WC run on hcp Cu, +1% (11-20) biaxial strain finished: theoretical E_gap = 0.00 eV; vs experiment: unstrained Cu (Fm-3m): band gap = 0 eV (a metal, no gap)
PBEsol run on ZrTiO4 (#51), -1.5% [010] uniaxial strain finished: cell volume per atom = 12.7 Å³/atom
r2SCAN run on CaCl2-type VO2 finished: net magnetic moment μ = 0.33 μB per atom
PBEsol run on scheelite-type NaReO4 finished: conduction-band effective mass = 3.26 mₑ
PBE run on WO2 (#136), keeping the GeO2 lattice finished: DOS within ~0.2 eV of EF = 0.526 states/eV per atom
r2SCAN run on Ni3B (#62), -1.2% [010] uniaxial strain finished: cell volume per atom = 9.1 Å³/atom; vs experiment: unstrained Ni3B (Pnma): volume = 9.48 Å³/atom (293 K, diffraction)
PBEsol run on AgNa7O4 (#166) (remark: doubtful) finished: orientationally averaged electronic relative permittivity εr,∞ = 4.014, orientationally averaged refractive index in the long-wavelength limit = 2.004
PBEsol run on InGaSbAs (#156) finished: cell volume per atom = 28.5 Å³/atom
MACE-MPA-0 (machine-learned potential) run on ZrSiO4 (#166) finished: cell volume per atom = 23.2 Å³/atom; vs experiment: ZrSiO4 (I41/amd): volume = 10.94 Å³/atom (diffraction)
PET-OMat-S (machine-learned potential) run on Pt3Pd5Si8 (#8) finished: formation energy per atom = -0.59 eV atom⁻¹
PBEsol run on B2 NiMn finished: net magnetic moment μ = 2.15 μB per atom
SCAN run on TlBiGe2N4 (I-4) (remark: doubtful) finished: DOS within ~0.2 eV of EF = 0.189 states/eV per atom